Within r2SCAN+U, CuCrF$_6$ in P-31c is found to have a volume of 10.6 Å³ per atom.

Within DFT-PBEsol, LaNiSn in Pnma is found to have a volume of 21.5 Å³ per atom.

Within r2SCAN+rVV10, marcasite-type MnSb$_2$ in Pnnm is found to have a volume of 23.7 Å³ per atom.

TlCr3S5 in C2/m was studied in DFT-r2SCAN, where its volume equals 19.2 Å³ per atom.

Within DFT-PBE, La$_3$RhTe$_4$ in R3m is found to have a volume of 36.3 Å³ per atom.

Within r2SCAN+rVV10, ZnBe$_2$CrN$_4$ in Pmn2$_1$ is found to have a volume of 9.1 Å³ per atom.

KLaFe$_4$O$_8$ in P-31m was studied in r2SCAN+U, where its volume equals 14.6 Å³ per atom.

AuCl$_2$ in P-1 was studied in r2SCAN+D4, where its volume equals 25.4 Å³ per atom. As measured, it has a volume of 25.38 Å³/atom (diffraction).